Computed values

Formula, Symmetry, System, measured, Method, Remark, Result
MnCaF₆, P312, -, -, PBEsol, -, average volume per atom 13.5 A^3/atom
AlNaSiSe₄, I-4, -, -, rSCAN, doubtful, CBM effective mass 1.51 m₀
CdCu₂GeSeS₃, P1, -, -, PBEsol, doubtful: the gap is so narrow that the bands may be inverted, harmonic mean of the directional hole effective masses 0.400 m₀
NiIrMo, P2₁/m, -1% biaxial strain in the (001) plane, -, r²SCAN, -, average volume per atom 13.3 A^3/atom
IrAg₂BaF₈, P2/m, -, -, PBEsol, -, formation energy -1.87 eV atom⁻¹
CrMgO₃, Cmcm, -, -, PBEsol+DMFT, -, largest screened d-shell local moment in the paramagnetic phase 1.917 μB; largest instantaneous d-shell moment m_inst 2.279 μB
cubic CsPbBr3, Pm-3m, -3% uniaxial strain along [001], "unstrained CsPbBr3 (Pnma): hole mass = 0.24 m_e (single crystal, angle-resolved photoelectron spectroscopy)", PBEsol, -, "harmonic mean of the directional hole effective masses 0.120 m₀; energy difference ΔE with respect to the unstrained lattice 6.543 meV atom⁻¹; σ (uniaxial, tension positive) -1.798 GPa"
Na2FeH4, I4/mmm, -, -, PBEsol, doubtful, "single-crystal elastic constant C11 95.83 GPa; single-crystal elastic constant C12 7.93 GPa; largest local spin magnetic moment μ_spin 0.959 μB; Hill-averaged Poisson ratio 0.158; speed of sound (longitudinal, polycrystalline) 5.620 km/s; transverse elastic wave velocity in the polycrystal 3.582 km/s"
BaSi₂ (barium disilicide), P6/mmm, -, "BaSi2 (Pnma): formation enthalpy = -140 kJ/mol (powder, Knudsen effusion vapour pressures)", PET-OMat-S (machine-learned potential), -, formation energy -0.33 eV atom⁻¹
La3TaS7, Cmcm, "+3% biaxial strain in the (001) plane, other dimensions held", -, M06-2X, -, calculated bandgap energy 4.43 eV
TlSe-type InGaTe2, I4/mcm, -1% biaxial strain in the (100) plane, -, r²SCAN, -, average volume per atom 30.5 A^3/atom
pyrite-type GeN₂, -, -3% uniaxial strain along [111], -, PET-MAD-S 1.6 (machine-learned potential), -, "energy difference ΔE with respect to the unstrained lattice 12.95 meV atom⁻¹; σ (uniaxial, tension positive) -16.15 GPa"
InHf₂P, P6₃/mmc, -0.75% biaxial strain in the (0001) plane, -, PBEsol, -, "density of electronic states g(E) within roughly 0.2 eV on either side of the Fermi level 0.283 states/eV per atom; energy difference ΔE with respect to the unstrained lattice 1.236 meV atom⁻¹; average in-plane normal stress (+ tensile, − compressive) -1.250 GPa"
Rh7Ag, Fm-3m, +2.4% biaxial strain in the (001) plane, -, PBEsol, -, calculated bandgap energy 0.00 eV
TiS3, P21/m, +5.4% shear strain between [100] and [010], unstrained TiS3 (P21/m): band gap = 1.3 eV, PBEsol+DMFT, -, calculated bandgap energy 0.00 eV
Al5HfN6, C2/m, -, -, PET-OMat-S (machine-learned potential), -, average volume per atom 9.2 A^3/atom